Calculated properties

compound; space group; case; functional; result; lab value
monoclinic CuAg2La2; No. 12; -; DFT (PBEsol); electronic density of states near the Fermi level (within about 0.2 eV) 0.793 states/eV per atom; -
rhombohedral WPtSe4; No. 166; -; revTPSS; electronic density of states near the Fermi level (within about 0.2 eV) 0.231 states/eV per atom; -
hexagonal SnY2C; No. 194; -3.6% uniaxial strain along [11-20]; r2SCAN+rVV10; electronic density of states near the Fermi level (within about 0.2 eV) 0.343 states/eV per atom; -
tetragonal Zr5Te4; No. 87; -; optB86b-vdW; electronic density of states near the Fermi level (within about 0.2 eV) 0.631 states/eV per atom; -
tetragonal Be4CsSb3; No. 123; -; PBEsol+D3(BJ); electronic density of states near the Fermi level (within about 0.2 eV) 0.059 states/eV per atom; -
AlFe2B2 MAB phase; -; -; r2SCAN+SOC; "electronic density of states near the Fermi level (within about 0.2 eV) 0.142 states/eV per atom; largest local magnetic moment (spin contribution) 1.600 μB; largest single-atom μ_orb (magnitude) 0.007 μB"; ordered moment 1 μB (orthorhombic AlFe2B2 type, powder, for Fe, magnetometry)
4H-Ag; No. 194; +2% uniaxial strain along [11-20], other dimensions held; DFT (r2SCAN); "electronic density of states near the Fermi level (within about 0.2 eV) 0.267 states/eV per atom; Fermi velocity averaged over the Fermi surface 14.33 10⁵ m/s; strain energy E_s 2.410 meV/atom; σ (uniaxial, tension positive) 2.451 GPa"; -
trigonal Pt2Fe3; No. 164; on the lattice of Fe3Ni2; DFT (PBEsol); "electronic density of states near the Fermi level (within about 0.2 eV) 1.187 states/eV per atom; spin polarization near the Fermi level -48.06 %; largest local magnetic moment (spin contribution) 2.594 μB; MAE per unit volume (positive for easy-axis anisotropy) -20.36 MJ/m³; orbital moment of the most magnetic element 0.062 μB"; -